{"formula": "CdPbS2", "sg": "P-4m2", "xc": "DFT-PBEsol", "remark": "doubtful: the cell is unstable against strain in DFT", "elastic stiffness coefficient c11 [GPa]": 60.15, "elastic stiffness coefficient c12 [GPa]": 35.39, "elastic stiffness coefficient c13 [GPa]": 46.01, "elastic stiffness coefficient c33 [GPa]": 62.09, "elastic stiffness coefficient c44 [GPa]": -24.37}
{"formula": "orthorhombic InGaAlP3", "sg": "Imm2", "xc": "DFT-PBEsol", "remark": "doubtful", "electron band mass [mₑ]": 0.17}
{"formula": "cubic zinc telluride (ZnTe)", "sg": "F-43m", "case": "+1% uniaxial strain parallel to [111]", "xc": "DFT-PBEsol", "aggregate shear-wave velocity V_S [km s⁻¹]": 2.054, "elastic-constant Debye temperature T_D [K]": 224.7, "lab value": "unstrained ZnTe (F-43m): Debye temperature = 220 K"}
{"formula": "orthorhombic Cd2ZnS3", "sg": "Imm2", "xc": "DFT (LDA)", "average volume per atom [Å³/atom]": 22.3}
{"formula": "trigonal MgHgZnTe3", "sg": "P3m1", "xc": "HSE06@PBE", "computed direct band gap [eV]": 1.250}
{"formula": "trigonal HfSiC2", "sg": "P3m1", "xc": "DFT (LDA)", "average volume per atom [Å³/atom]": 12.7}
{"formula": "antifluorite beryllium carbide", "case": "+1.5% (001) biaxial strain", "xc": "HSE06@PBE", "computed band gap [eV]": 1.66}
{"formula": "Nb", "sg": "Im-3m", "xc": "DFT-PBEsol", "average volume per atom [Å³/atom]": 17.5, "lab value": "volume = 17.98 Å³/atom (diffraction)"}
{"formula": "cesium silver bismuth chloride double perovskite", "sg": "Fm-3m", "case": "at 1 GPa", "xc": "LDA (VWN)", "computed band gap [eV]": 1.47, "lab value": "Cs2AgBiCl6 (elpasolite (double perovskite), Fm-3m) at ambient pressure: band gap = 2.77 eV (powder, indirect)"}
{"formula": "B2 TiRu", "case": "at 9 GPa", "xc": "DFT-PBEsol", "computed band gap [eV]": 0.00, "lab value": "TiRu (B2, Pm-3m) at ambient pressure: band gap = 0 eV (a metal, no gap)"}
{"formula": "cubic aurous sulfide (Au2S)", "sg": "Pn-3m", "case": "+2% equibiaxial strain in (001), other strain components zero", "xc": "PW91", "computed direct band gap [eV]": 1.590}
{"formula": "tetragonal YScIn2N4", "sg": "P4mm", "xc": "DFT-PBEsol", "computed direct band gap [eV]": 0.573}
{"formula": "zinc-blende CdTe", "sg": "F-43m", "case": "+2% biaxial strain in the (001) plane", "xc": "RPBE", "computed band gap [eV]": 0.76, "lab value": "unstrained CdTe (zinc blende, F-43m): band gap = 1.5 eV"}
{"formula": "tetragonal titanium orthosilicate (TiSiO4)", "sg": "I-4", "case": "at the lattice parameters of GeSiO4", "xc": "DFT-r2SCAN", "remark": "doubtful", "electron band mass [mₑ]": 4.00}
{"formula": "marcasite-type iron diselenide", "xc": "DFT-PBEsol", "enthalpy of formation [eV/atom]": -0.47, "lab value": "formation enthalpy = -108.7 kJ/mol (powder, 298.15 K, assessed thermochemical data)"}
{"formula": "wurtzite zinc(II) oxide", "case": "+3.6% (0001) biaxial strain", "xc": "DFT-PBE", "average volume per atom [Å³/atom]": 12.6, "lab value": "unstrained ZnO (P63mc): volume = 11.90 Å³/atom (293 K, diffraction)"}